{"compound": "IrU2C2", "space_group": "I4/mmm, No. 139", "system": "neutral iridium on the uranium site (Ir_U), 25-atom supercell, referenced to the pure elements", "method": "PBEsol", "E_f [eV]": 2.28}
{"compound": "CuBeS2", "space_group": "P-4m2, No. 115", "method": "PBEsol+DMFT", "maximum dynamically screened moment of a d shell in the paramagnetic state [μ_B]": 0.035, "max. d-shell μ_inst [μ_B]": 0.495, "quasiparticle mass renormalisation": 1.026}
{"compound": "CrNaRb2F6", "space_group": "Fm-3m, No. 225", "system": "strontium substituting for rubidium (Sr_Rb), 1 of 6 replaced", "method": "r2SCAN", "a [Å]": 8.386, "avg. dopant–NN distance (12 neighbors) [Å]": 2.843, "relative change in volume per atom [%]": -0.243}
{"compound": "Ir3Si", "space_group": "I4/mcm, No. 140", "system": "vanadium substituting for silicon, 1 of 8 replaced", "method": "r2SCAN", "near-Fermi-level density of states (DOS, window half-width ≈ 0.4 eV) [states/eV per atom]": 0.520}
{"compound": "PtHf2Se4Te2", "system": "bismuth substituting for tellurium (Bi_Te) (next to 2 Hf and 1 Pt) in a sheet, 1 of 10 replaced", "method": "MS-B86bl", "remark": "doubtful", "work function Φ [eV]": 4.52}
{"compound": "YRhSb", "space_group": "F-43m", "system": "(110) surface, 4.6 Å film", "method": "PBEsol", "work function Φ [eV]": 3.44}
{"compound": "Sn6InCuAu4", "space_group": "R3, No. 146", "system": "lithium substituting for gold (Li_Au) (site 1 of 4), 1 of 8 replaced", "method": "PBEsol", "near-Fermi-level density of states (DOS, window half-width ≈ 0.4 eV) [states/eV per atom]": 0.398}
{"compound": "PdCa3Ba (10-10) surface", "space_group": "P63/mmc, No. 194", "system": "14.1 Å thick film", "method": "r²SCAN+SOC", "near-Fermi-level density of states (DOS, window half-width ≈ 0.2 eV) [states/eV per atom]": 0.884}
{"compound": "NbGaF6", "space_group": "P312", "system": "neutral O interstitial, 24-atom cell, from the pure elements", "method": "PBEsol", "E_f [eV]": -2.35}
{"compound": "Pd5PtY2", "space_group": "Pbam, No. 55", "system": "neutral interstitial krypton atom (Kr_i), calculated in a cell of 32 atoms", "method": "HISS", "near-Fermi-level density of states (DOS, window half-width ≈ 0.4 eV) [states/eV per atom]": 0.223}
{"compound": "ordered Cd0.8Zn0.2O (11-20) surface", "space_group": "R3m, No. 160", "system": "5.2 Å thick film", "method": "HSE06", "calculated direct band gap [eV]": 2.095, "expt.": "Cd0.8Zn0.2O (alloy, Fm-3m): optical gap = 2.52 eV (film, Optical gap)"}
{"compound": "Sc4Y4As4BiSb3", "space_group": "R3m, No. 160", "method": "PBEsol", "incompressibility [GPa]": 76}